Calculated properties

Compound & Symmetry & Case & Method & Calculated band gap [eV] & measured \\
\hline
Sc₂SbSe & R3m & - & HISS & 0.00 & - \\
CdHgTl2Cl2 & P-4m2 & - & DFT (r2SCAN) & 0.00 & - \\
MoTaSi & Ima2 & - & hybrid DFT (HSE06) & 0.00 & - \\
WNb₄ & P1̄ & - & AM05 & 0.00 & - \\
CaSb₂TiO₆ & R3 & - & HSEsol & 3.93 & - \\
Mg3NBi & Pm-3m & at 15 GPa & DFT (r2SCAN) & 1.33 & - \\
Ga₂La₃ & I4/mmm & under biaxial strain of -1.5% in the (001) plane & SCAN+rVV10 & 0.00 & - \\
PbO & Pnma & under biaxial strain of -1% in the (100) plane & hybrid DFT (HSE06) & 2.54 & unstrained PbO (tetragonal alpha-PbO, P4/nmm): band gap 1.9 eV (optical measurement) \\
rutile-type ZrO₂ & - & - & hybrid DFT (HSE06) & 5.25 & ZrO2 (phase not stated): band gap 5.8 eV \\
InHf₃N₄ & Pm3̄m & - & DFT (LDA) & 0.00 & - \\
Ge₄S₂SeTe & P4mm & - & hybrid DFT (HSE06) & 0.46 & - \\
Ti & P6/mmm & ε_[0001] = +0.75%, uniaxial & HSEsol & 0.00 & unstrained Ti (P63/mmc): band gap 0 eV (a metal, no gap) \\
LiCN & Pmmn & - & DD-PBE0 & 7.68 & - \\
AlSc₂YN₄ & Pmmm & - & TASK & 1.08 & - \\
Al₆InMgBa₂ & C222 & - & DFT-PBEsol & 0.00 & - \\
RuIrO₄ & P4̄2₁m & 2/2 superlattice & DFT (r2SCAN) & 0.00 & - \\
BaCa₂Te₃ & P3̄m1 & - & hybrid DFT (HSE06) & 2.18 & - \\
Al₃PSb₂ & Imm2 & under biaxial strain of +3% in the (001) plane & DFT (r2SCAN) & 1.13 & - \\
In₂MgS₄ & I4̄2m & same cell size and shape as MgIn₂Se₄ & DSH & 3.24 & - \\
ScLuTe₂BrCl & Pmm2 & +3% biaxial (001) strain at constant perpendicular cell length & HSE06+D3 & 1.62 & - \\
Sr₂Si₃Al₅ & P4̄m2 & - & HISS & 0.00 & - \\
Ti₂N & R3̄m & - & OFR2 & 0.00 & - \\
CaAl & Cmcm & - & DFT-PBEsol & 0.00 & - \\
Mo₄S₇Se & Cm & - & DFT (LDA) & 0.80 & - \\
infinite-layer CuCaO₂ & - & ε_[100] = -1%, uniaxial & PBEsol+D3(BJ) & 0.00 & unstrained CuCaO2 (P4/mmm): band gap 1.5 eV \\
InS & R3̄m & +3% [112̄0]/[0001] shear strain & r2SCANh & 1.80 & unstrained InS (Pnnm): band gap 1.9 eV (single crystal, 300 K, optical measurements) \\
RuHf₂Zr & P4mm & same cell size and shape as ZrTa₂Ru & hybrid DFT (HSE06) & 0.00 & - \\
NiScAs & F4̄3m & same cell size and shape as ScPdAs & DFT (r2SCAN) & 0.48 & - \\
In₂CdS₄ & I4̄2m & - & DD-RSH-CAM & 2.84 & In2CdS4 (thiospinel, Fd-3m): band gap 2.3 eV (powder, UV-vis/NIR diffuse reflectance) \\
NbP & Pnma & same cell size and shape as WP & hybrid DFT (HSE06) & 0.00 & unstrained NbP (I41md): band gap 0 eV (a metal, no gap) \\
TlAlK₂I₆ & R3 & - & hybrid DFT (HSE06) & 2.64 & - \\
AlGaBa₂ & R3m & under biaxial strain of +4.5% in the (0001) plane & DFT (LDA) & 0.00 & - \\